First-principles data

Calculations on Ru2Co (P-3m1) with r2SCAN yield a computed E_gap of 0.0 eV.
Calculations on cuprite (copper(I) oxide) with LDA yield a computed E_gap of 0.7 eV. Experiment gives it a band gap of 2.2 eV (cuprite).
Calculations on Zn3InGaO6 (R3m) with HSE03 yield a computed E_gap of 2.6 eV. As measured, Zn3InGaO6 (amorphous) has an optical gap of 2.95 eV (298 K, nominal target composition, film Zn content differs, Tauc plot).
Calculations on gamma-indium monoselenide (ε_[11-20] = -1.6%, uniaxial) with HSE06+D3(BJ)-ATM (remark: doubtful: the step to a band edge, which was taken from another method's bands, may not hold here) yield a computed E_gap of 1.0 eV. In the lab, unstrained InSe (layered bulk crystal, polytype not specified, R3m) shows a band gap of 1.35 eV (optical transmission).
With r2SCAN, we obtain for Li2AlGa2As (P3m1) a computed E_gap of 0.0 eV.
Calculations on GeSi2 (P-3m1) (ε_[1-100] = +2.4%, uniaxial) with HSE06@PBE yield a computed E_gap of 1.0 eV.
Calculations on Li2HOCl (Pnma) with PBE0@PBE yield a computed E_gap of 7.6 eV.
Calculations on Bi4PO4I (C2/m) with PW91 yield a computed E_gap of 0.5 eV.
With MS2, we obtain for WMo (Ama2) (biaxial ε_∥ = +3.6%, (010) plane) a computed E_gap of 0.0 eV.
Calculations on BeZn3Te4 (Cm) (ε_[001] = +2%, uniaxial) with PBE0@PBE yield a computed E_gap of 3.0 eV.
With LAK, we obtain for TaSi3C2Ge2 (Pm) (under 20 GPa) a computed E_gap of 0.0 eV.
With r2SCAN+rVV10, we obtain for TiPt2CoSi4 (Pm) a computed E_gap of 0.0 eV.
Calculations on InScN2 (P4/mmm) (using the YScN2 cell parameters) with PBEsol yield a computed E_gap of 0.0 eV.
With HSE06@PBE, we obtain for a 2D sheet of In2Ga4Se3S3 a computed E_gap of 2.8 eV.
With rev-vdW-DF2, we obtain for W2Re (Fmmm) a computed E_gap of 0.0 eV.
Calculations on MgPb2Se2Te (Imm2) (biaxial ε_∥ = -1.5%, (010) plane) with PBEsol yield a computed E_gap of 0.5 eV.
Calculations on GaAl2As3 (P3m1) (on the lattice of GaAl2P3) with HSE06@PBE yield a computed E_gap of 1.8 eV.
With r2SCAN+D3(BJ), we obtain for AlB3N4 (Pmm2) a computed E_gap of 3.1 eV.
Calculations on LaLuAl2O6 (I-42m) with PBE yield a computed E_gap of 3.9 eV.
With r2SCAN, we obtain for PtNiSi2 (Pmn21) (ε_[010] = -0.75%, uniaxial) a computed E_gap of 0.0 eV.
Calculations on NiAs-type IrSn (P63/mmc) with PW91 yield a computed E_gap of 0.0 eV.
With HSE06, we obtain for InCuSe (Pma2) a computed E_gap of 0.0 eV.
Calculations on a sheet of InGaSe3 (+2% uniaxial strain in its plane, at right angles to a shortest lattice vector, other dimensions held) with PBE yield a computed E_gap of 0.3 eV.
With WC, we obtain for SrPbHf2O6 (I-42m) a computed E_gap of 3.4 eV.